First-principles data

Within DFT-PBE, VTaO5 (space group #107) (external pressure of 16 GPa) is found to have a cell volume per atom of 15 A^3/atom. As measured, VTaO5 (Pnma) at ambient pressure has a volume of 16.19 Å³/atom (diffraction).
SnGe9 (space group Imm2) (at 6 GPa) was studied in DFT-PBE (remark: doubtful: the gap is so narrow that the bands may be crossed or inverted), where its computed band-gap energy equals 0.1 eV. In the lab, Ge0.9Sn0.1 (alloy, Fd-3m) shows a smallest direct gap of 0.53 eV (film, 59 nm, 82 K, photovoltage spectroscopy).
Within DFT-r2SCAN, AlNa3P2 (space group #15) ((001) biaxial strain, ε = -1.5%) is found to have a length of lattice vector a of 8.986 Å, a cell length b of 12.97 Å, a cell length c of 6.053 Å, a volumetric mass density of 2.011 g cm⁻³, a mean nearest-neighbour distance of 2.610 Å and a distance from aluminum to the closest atom in its first coordination shell of 2.403 Å. In the lab, unstrained AlNa3P2 (orthorhombic, Ibam) shows a density of 1.94 g/cm³ (X-ray density).
Within PET-OMat-S (machine-learned potential), full-Heusler InCo2Fe ((001) biaxial strain, ε = +3%) is found to have an elastic strain energy of 11.40 meV per atom and an average in-plane stress (tensile positive) of 4.735 GPa.
Within PET-MAD-S 1.6 (machine-learned potential), GaIn5P5Sb (space group #156) is found to have a bulk modulus K of 62 GPa.
Mn2FeCuSb2 (space group R3m) was studied in PET-OMat-S (machine-learned potential), where its C44 equals 39.80 GPa, its Poisson's ratio (Hill) equals 0.306, its aggregate compressional wave velocity VP equals 4.405 km/s, its polycrystalline transverse sound velocity equals 2.328 km/s and its Debye temperature from elastic wave velocities equals 297.1 K.
Al3PAs2 (space group #44) was studied in DFT-PBE, where its directionally averaged hole effective mass (harmonic mean) equals 0.268 m₀, its polycrystalline shear modulus in the Voigt-Reuss-Hill approximation equals 42.19 GPa and its Young's modulus (Voigt–Reuss–Hill average) equals 106.0 GPa.
Within PBEsol+D3(BJ), Zn2SSe (space group #115) is found to have an enthalpy of formation of -0.7 eV/atom.
Within DFT-r2SCAN, CuCo2Fe (space group #123) (constrained to the FeCo2Pd lattice) is found to have a computed band-gap energy of 0.0 eV.
Within optB86b-vdW, Co2GeSi (space group #11) is found to have a cell volume per atom of 12 A^3/atom.
Within DFT-PBE, Ga7PAs6 (space group #160) ((0001) biaxial strain, ε = -2.4%) is found to have a length of lattice vector a of 3.943 Å, a cell length c of 69.98 Å, a volumetric mass density of 5.121 g cm⁻³, a mean nearest-neighbour distance of 2.430 Å, a distance from gallium to the closest atom in its first coordination shell of 2.385 Å and a distance from gallium to the furthest atom in its first coordination sphere of 2.486 Å.
Within MACE-MPA-0 (machine-learned potential), alpha-CrSr2O4 (remark: not the ground state) is found to have a cell volume per atom of 14 A^3/atom. Measurements on CrSr2O4 (Pna21) find a volume of 14.80 Å³/atom (diffraction).
Mo2Nb2S5Se3 (space group #156) ((0001) biaxial strain, ε = +0.8%) was studied in PBE+D3(BJ), where its elastic strain energy equals 1.537 meV per atom and its average in-plane stress (tensile positive) equals 1.842 GPa.
TiSi (space group Cmmm) was studied in DFT-PBEsol, where its distance from silicon to the furthest atom in its first coordination sphere equals 2.799 Å.
Within PBE+D3(BJ), Mo4SSe7 (space group Cm) is found to have a length of lattice vector a of 25.95 Å, a cell length b of 3.261 Å, a cell length c of 5.647 Å, a volumetric mass density of 6.897 g cm⁻³, a mean nearest-neighbour distance of 2.495 Å and a β angle of the conventional unit cell of 102.6 °.
PtCo2Ni (space group P3m1) (-2.4% uniaxial strain along [1-100]) was studied in PW91, where its total magnetic moment per atom equals 1.1 μ_B/atom.
Within DFT-PBEsol, AlGa2As3 (space group #44) ((001) biaxial strain, ε = +4.5%) (remark: doubtful: the gap is so narrow that the bands may be inverted) is found to have a directionally averaged hole effective mass (harmonic mean) of 0.054 m₀.
A two-dimensional structure of PtS2 (constrained to the PtSe2 lattice) was studied in DFT-PBE, where its mean nearest-neighbour distance equals 2.444 Å, its thickness d from the bottommost to the topmost atom equals 2.277 Å and its S-site bond length averaged over the 3 nearest neighbours equals 2.444 Å.
A two-dimensional structure of Re3S5Se was studied in DFT-PBEsol, where its enthalpy of formation equals -0.4 eV/atom.
Within DFT-r2SCAN, Cd3SSeTe (space group P3m1) (+3% biaxial strain in the (0001) plane, other dimensions held) is found to have a min. optical phonon freq. at Γ (imag. as negative) of 30.86 cm^-1.
VKRb2F7 (space group #127) was studied in DFT-r2SCAN, where its total magnetic moment per atom equals 0.1 μ_B/atom.
AlFeBi2O6 (space group #123) was studied in DFT-r2SCAN (remark: doubtful), where its total magnetic moment per atom equals 0.5 μ_B/atom.
SnKCsF6 (space group #156) was studied in SevenNet-l3i5 (machine-learned potential), where its bulk modulus K equals 10 GPa.
Within DFT (LDA), La2MnFeO6 (space group R-3) (+2% uniaxial strain along [0001]) (remark: not the ground state) is found to have a N(E) within ~0.2 eV of EF of 0.281 states/eV per atom, a degree of spin polarisation around EF of -100 % and a max. atomic spin moment ms of 3.784 μ_B.